## MgAuSn (space group P6<sub>3</sub>mc, no. 186), lattice parameters set to YAuSn values
GGA-PBE results
average DOS within approximately ±0.2 eV of the Fermi level: 0.489 states/eV per atom

## rock-salt ZrC (space group Fm-3m, no. 225)
GGA-PBEsol results
volume per atom: 12.7 Å3/atom
lab value: volume 12.98 Å³/atom (298 K, diffraction)

## BeZnS2 (space group P3m1), +3% uniaxial strain along [0001], other dimensions held
LDA (VWN) results
direction-averaged hole mass m<sub>h</sub> (harmonic mean): 0.518 m0

## CaCd2P2 (space group P-3m1), +1.2% biaxial strain in the (0001) plane
PET-OMAD-S (machine-learned potential) results
volume per atom: 22.0 Å3/atom
lab value: unstrained CaCd2P2 (P-3m1): volume 22.28 Å³/atom (diffraction)

## Ga<sub>3</sub>P<sub>2</sub>Sb (space group P3m1, no. 156), lattice parameters set to Ga<sub>3</sub>P<sub>2</sub>As values
GGA-PBEsol results
⟨d<sub>NN</sub>⟩: 2.334 Å
average Sb-site bond length (4 nearest neighbors): 2.502 Å

## TiRu2Ta (space group P4/mmm)
GGA-PBEsol results
⟨ρλ⟩ (orientational average): 9.536 10⁻¹⁶ Ω m²
ρλ perpendicular to the c-axis: 9.854 10⁻¹⁶ Ω m²
product of resistivity and electron mean free path along the c direction: 8.957 10⁻¹⁶ Ω m²
isotropic Poisson ratio (VRH): 0.356
polycrystalline longitudinal sound velocity: 5.475 km/s
S-wave velocity of the polycrystalline material: 2.587 km/s

## rock-salt LaTe, (111) biaxial strain, ε<sub>∥</sub> = -4.5%, ε<sub>⊥</sub> = 0
GGA-PBE results
frequency of the lowest Γ-point optical mode (negative values denote imaginary frequencies): 169.5 cm-1

## MgO, -1% biaxial strain parallel to (001)
GGA-PBEsol results
computed direct gap E<sub>g</sub>,dir: 4.744 eV
lab value: unstrained MgO (rock salt, Fm-3m): band gap 7.7 eV

## PbTiO<sub>3</sub> (space group P4mm, no. 99), +0.75% biaxial strain parallel to (001)
GGA-PBEsol results
computed band gap E<sub>g</sub>: 1.71 eV

## B32 NaIn, -1.2% biaxial strain parallel to (001)
GGA-PBEsol results
room-temperature resistivity: 25.0 μΩ cm

## CaMgGe (space group F-43m, no. 216)
PET-OMAD-S (machine-learned potential) results
bulk modulus K: 46 GPa

## NiRu2Al3 (space group P-3m1)
GGA-PBEsol results
bulk modulus K: 205 GPa

## ordered InP<sub>0.5</sub>As<sub>0.5</sub> (space group I-42d, no. 122)
HSE results
computed band gap E<sub>g</sub>: 0.93 eV

## ZrTaNb<sub>2</sub>N<sub>4</sub> (space group P-6m2, no. 187)
PET-OMAD-S (machine-learned potential) results
volume per atom: 10.7 Å3/atom

## AgCuPt (space group F-43m, no. 216)
GGA-PBE results
volume per atom: 17.2 Å3/atom

## B3 AlP, applied [001]–[110] shear of +1.5%
GW (G0W0 from PBE) results
computed band gap E<sub>g</sub>: 2.24 eV
lab value: unstrained AlP (F-43m): band gap 2.45 eV (300 K, indirect)